Computed values

Q: What does r2SCAN give for cubic Au-Ag-Cu-Zn compound AuAgCuZn in F-43m, cubic?
A: The enthalpy of formation is -0.1 eV/atom.

Q: What does PBEsol give for tetragonal Cs2HgS2 (cesium mercury sulfide) in I4/mmm, tetragonal (remark: without LO-TO splitting)?
A: The maximum zone-center phonon frequency (no LO-TO splitting) is 372 cm-1.

Q: What does HSE06 give for rhombohedral ScGa2Al2N5 (scandium gallium aluminum nitride) in R3m, rhombohedral (+1% equibiaxial strain in (0001))?
A: The calculated direct band gap is 3.710 eV, the strain energy is 3.012 meV/atom and the average in-plane normal stress (+ tensile, − compressive) is 4.108 GPa.

Task: estimate the PBEsol result for Ta4P4TeSe3 in C2 (remark: doubtful: it relaxed to a cell whose proportions differ from the given one's by over 8%).
Answer: bulk modulus K 135 GPa

In the lab, unstrained Mn3Ge (Pm-3m) shows an ordered moment of 0.87 μB (powder, for Mn, saturation magnetisation per Mn).
Task: estimate the r2SCAN result for L12 Mn3Ge in Pm-3m (+2.4% uniaxial strain along [001], other dimensions held).
Answer: D(E) averaged from about 0.2 eV below to about 0.2 eV above EF 0.683 states/eV per atom, avg. Fermi velocity vF 2.999 10⁵ m/s, electron spin polarization in an energy window around EF -32.46 %, maximum site-projected spin moment 3.289 μ_B, strain energy 4.734 meV/atom and σ_uniaxial (tensile > 0) 4.509 GPa

Q: What does mBEEF give for tetragonal K2Li2SeTe in P4mm, tetragonal (+1.2% [110] uniaxial strain)?
A: The volume per atom is 27 Å³/atom.

Task: estimate the PET-OMAD-S+D3(BJ) (machine-learned potential) result for CaSbAsO6 in P312.
Answer: G_Hill 61.39 GPa, E_Hill 156.7 GPa, elastic stiffness constant C11 273.9 GPa, elastic stiffness constant C12 122.3 GPa, elastic stiffness constant C13 58.88 GPa and elastic stiffness constant C33 127.8 GPa

Q: What does HSE06 give for arsenopyrite-type IrN2 (remark: without LO-TO splitting)?
A: The maximum zone-center phonon frequency (no LO-TO splitting) is 973 cm-1.

Q: What does WC give for orthorhombic BaGe4Pd2Si2Sr in Amm2, orthorhombic?
A: The volume per atom is 20 Å³/atom.

Task: estimate the r²SCAN+D3(BJ)-ATM result for SrCdBiF in P4/nmm (-1% uniaxial strain along [110]).
Answer: volume per atom 24 Å³/atom

Task: estimate the PBEsol result for Cs5ClI4 in Immm.
Answer: volume per atom 53 Å³/atom

Task: estimate the rVV10 result for trigonal S in P3221, trigonal (ε = +1.5% along [0001], all other strain components zero) (remark: doubtful: it relaxed to a cell whose proportions differ from the given one's by over 8%).
Answer: minimum optical phonon frequency ω_min at the Γ point (imaginary modes negative) 13.84 cm-1